| Formula | Symmetry | System | observed | Theory | Result |
|---|---|---|---|---|---|
| CdGeBr4 | C2/m | sheet, 1 layer | - | r2SCAN+rVV10 | calculated smallest valence-to-conduction band gap at the same k-point 3.385 eV |
| BeCd2SeTe2 (010) surface | Imm2, No. 44 | film 4.3 angstroms in thickness | - | HSE | calculated smallest valence-to-conduction band gap at the same k-point 2.428 eV |
| RbAlS2 | Ama2, No. 40 | - | - | r²SCAN | calculated smallest valence-to-conduction band gap at the same k-point 3.845 eV |
| Hf3Pt2Se10 | C2/m, No. 12 | 2D sheet, thickness 1 layer | - | HSEsol | calculated smallest valence-to-conduction band gap at the same k-point 1.356 eV |
| ordered CdSe0.5Te0.5 (100) surface | Pmn2_1, No. 31 | film 6.7 angstroms in thickness | - | DFT-LDA | calculated smallest valence-to-conduction band gap at the same k-point 1.575 eV |
| LuSbI6 | C2, No. 5 | 2D sheet, thickness 1 layer | - | r2SCAN+D3(BJ) | calculated smallest valence-to-conduction band gap at the same k-point 3.002 eV |
| CoI3 | C2/m | sheet, 3 layers | - | HSE | calculated smallest valence-to-conduction band gap at the same k-point 1.773 eV; reciprocal of the direction-averaged inverse hole effective mass 0.430 m_e |
| K2S2O5 (010) surface | P2_1/m, No. 11 | film 9.2 angstroms in thickness | - | HSE | calculated smallest valence-to-conduction band gap at the same k-point 4.500 eV |
| GaSe2 | P-1, No. 2 | 2D sheet, 2-layer | - | HISS | calculated smallest valence-to-conduction band gap at the same k-point 1.851 eV; reciprocal of the direction-averaged inverse hole effective mass 2.337 m_e |
| InAl3P2Sb2 | R3m | - | - | HSE | calculated smallest valence-to-conduction band gap at the same k-point 1.169 eV; reciprocal of the direction-averaged inverse hole effective mass 0.250 m_e |
| ordered Mg0.5Cd0.5Te (100) surface | Pmn2_1, No. 31 | film 11.4 angstroms in thickness | - | vdW-DF-cx | calculated smallest valence-to-conduction band gap at the same k-point 1.950 eV |
| NbVO5 (010) surface | P2_1/m, No. 11 | film 9.2 angstroms in thickness | - | HSE | calculated smallest valence-to-conduction band gap at the same k-point 3.176 eV |
| SrCaHgP2 (010) surface | Cmc2_1, No. 36 | film 8.3 angstroms in thickness | - | sX-LDA | calculated smallest valence-to-conduction band gap at the same k-point 0.728 eV |
| YCuS2 (100) surface | Pnma, No. 62 | film 19.9 angstroms in thickness | - | GGA-PBEsol | calculated smallest valence-to-conduction band gap at the same k-point 1.661 eV |
| Bi3SbS6 | Cmc21 | (110) surface, 8.5 Å film | - | sX-LDA | calculated smallest valence-to-conduction band gap at the same k-point 1.946 eV |
| disodium chromate (100) surface | I-42m, No. 121 | film 13.8 angstroms in thickness | - | GGA-PBEsol | calculated smallest valence-to-conduction band gap at the same k-point 2.658 eV |
| scandium sesquisulfide (100) surface | Fddd, No. 70 | film 3.7 angstroms in thickness | bulk Sc2S3 (Fddd): band gap 2.53 eV (powder, diffuse reflection spectroscopy) | r²SCAN | calculated smallest valence-to-conduction band gap at the same k-point 2.073 eV |
| weissbergite (thallium antimony sulfide) | - | (001) surface, film 11.2 angstroms in thickness | bulk TlSbS2 (P-1): smallest direct gap 1.69 eV (300 K, reflectivity) | HSE | calculated smallest valence-to-conduction band gap at the same k-point 2.310 eV |
| LiSbO3 | R-3c | (11-20) surface, 7.8 Å film | - | HISS | calculated smallest valence-to-conduction band gap at the same k-point 3.676 eV |
| PZO | P2_1/c, No. 14 | - | - | DFT-LDA | calculated smallest valence-to-conduction band gap at the same k-point 3.026 eV |
| Pb4SnSe5 (100) surface | C2/m, No. 12 | film 12.4 angstroms in thickness | - | r2SCAN+rVV10 | calculated smallest valence-to-conduction band gap at the same k-point 0.973 eV |
| SnI2O6F2 | P2_1, No. 4 | 2D sheet, thickness 1 layer | bulk SnI2O6F2 (P21): band gap 4.08 eV | TM | calculated smallest valence-to-conduction band gap at the same k-point 3.884 eV |
| BaBi2O6 | P-31m | (10-11) surface, 14.8 Å film | bulk BaBi2O6 (PbSb2O6 type, P-31m): band gap 1.93 eV | HSE | calculated smallest valence-to-conduction band gap at the same k-point 2.743 eV |
| WInO4 (001) surface | P2_1/c, No. 14 | film 10.6 angstroms in thickness | - | HSE12s+SOC | calculated smallest valence-to-conduction band gap at the same k-point 2.218 eV |